{"formula": "monoclinic CoGe", "case": "(110) facet, 10.7 Å film", "xc": "DFT-PBE", "computed E_g [eV]": 0.00, "experiment": "bulk CoGe (P213): band gap = 0 eV (metallic, no gap)"}
{"formula": "VSnS2Se2", "sg": "C2/m", "xc": "DFT (LDA)", "computed E_g [eV]": 0.00}
{"formula": "ordered Ga0.25Al0.75N", "sg": "Pmn2_1, #31", "case": "(100) facet, 6.3 Å film", "xc": "PBE0@PBE", "computed E_g [eV]": 4.53, "experiment": "Ga0.25Al0.75N (alloy, wurtzite, P63mc): band gap = 5.25 eV (film, 300 K, deep-UV photoluminescence)"}
{"formula": "O2 Si1", "sg": "Pna2_1, #33", "case": "(010) facet, 14.1 Å film", "xc": "HSE06@PBE", "computed E_g [eV]": 5.71, "experiment": "bulk O2 Si1 (amorphous, fused silica): band gap = 9.0 eV (298 K)"}
{"formula": "In1 Ni1 Th1", "sg": "P-62m, #189", "xc": "DFT-PBEsol", "computed E_g [eV]": 0.00}
{"formula": "Hf1 S1 Se1", "sg": "P3m1, #156", "case": "2D sheet, 2 layers", "xc": "DFT-r2SCAN", "computed E_g [eV]": 0.96}
{"formula": "Ag3NbO4", "sg": "C2/c", "xc": "DFT-HSE06", "computed E_g [eV]": 2.02}
{"formula": "zinc-blende InSb", "sg": "F-43m, #216", "xc": "DFT-PBEsol", "computed E_g [eV]": 0.00, "experiment": "band gap = 0.17 eV (sphalerite, 300 K, direct)"}
{"formula": "Al3 As1 P2", "sg": "Imm2, #44", "xc": "HSE06@PBE", "computed E_g [eV]": 2.13}
{"formula": "Br4 Cl5 Cs3 P2", "sg": "P1, #1", "xc": "HSE06@PBE", "computed E_g [eV]": 2.65}
{"formula": "ordered In0.5Al0.5N", "sg": "P3m1, #156", "xc": "GW (G₀W₀@PBE)", "computed E_g [eV]": 1.67, "experiment": "In0.5Al0.5N (alloy, wurtzite, P63mc): optical gap = 2.56 eV (film, sputtered on sapphire, degenerate n-type 10^20-10^21 cm-3, Burstein-Moss shifted)"}
{"formula": "ordered HfS0.5Se1.5", "sg": "C2/m, #12", "case": "2D sheet, 3 layers", "xc": "HSE06@PBE", "computed E_g [eV]": 1.28, "experiment": "bulk HfS0.5Se1.5 (alloy, P-3m1): band gap = 1.35 eV (300 K, optical absorption edge)"}
{"formula": "monoclinic CoSb2", "case": "(001) facet, 11.7 Å film", "xc": "DFT-PBE", "computed E_g [eV]": 0.00, "experiment": "bulk CoSb2 (P21/c): band gap = 0.17 eV (thermal gap)"}
{"formula": "Cr", "sg": "Im-3m, #229", "case": "(110) facet, 16.1 Å film", "xc": "RPBE", "remark": "doubtful", "computed E_g [eV]": 0.00, "experiment": "bulk Cr (bcc, Im-3m): band gap = 0 eV (a metal, no gap)"}
{"formula": "Bi5 Sb1 Te9", "sg": "Cm, #8", "case": "2D sheet, 2 layers", "xc": "PBE+D3(BJ)", "computed E_g [eV]": 0.52}
{"formula": "N-phase NaNbO3", "case": "(11-20) facet, 11.0 Å film", "xc": "PBE0@PBE", "computed E_g [eV]": 5.19, "experiment": "bulk NaNbO3 (Pbcm): band gap = 3.4 eV (photoconductivity)"}
{"formula": "β-SrSi2", "sg": "I4_1/amd, #141", "case": "(110) facet, 7.9 Å film", "xc": "PBE+D3", "computed E_g [eV]": 0.00, "experiment": "bulk SrSi2 (SrSi2 type, P4332): band gap = 0.04 eV (thermal gap from carrier density at 180-300 K, Hall carrier density)"}
{"formula": "Hf2 S3 Se3 Ti1", "sg": "Cm, #8", "case": "2D sheet, 1 layer", "xc": "DFT-HSE06", "computed E_g [eV]": 1.03}
{"formula": "Bi1 O4 Ta1", "sg": "I4_1/amd, #141", "case": "(110) facet, 5.3 Å film", "xc": "HSE06@PBE", "computed E_g [eV]": 4.62, "experiment": "bulk Bi1 O4 Ta1 (phase not stated): band gap = 2.6 eV"}
{"formula": "Br2 Pb1", "sg": "Cmce, #64", "case": "2D sheet, 4 layers", "xc": "rev-vdW-DF2", "computed E_g [eV]": 2.46, "experiment": "bulk Br2 Pb1 (Pnma): optical gap = 3.97 eV (8 K, polarized reflectance)"}
{"formula": "SnSi2", "sg": "P-3m1", "xc": "DFT-HSE06", "computed E_g [eV]": 0.58}
{"formula": "Al1 Ga1 P1 Sb1", "sg": "P3m1, #156", "xc": "LAK", "computed E_g [eV]": 0.00}
{"formula": "C2 Ge1 O4 Si3", "sg": "C2, #5", "xc": "DFT (LDA)", "computed E_g [eV]": 2.21}
{"formula": "N2 Nb1 Ti1", "sg": "P4/mmm, #123", "xc": "DFT-PBE", "computed E_g [eV]": 0.00}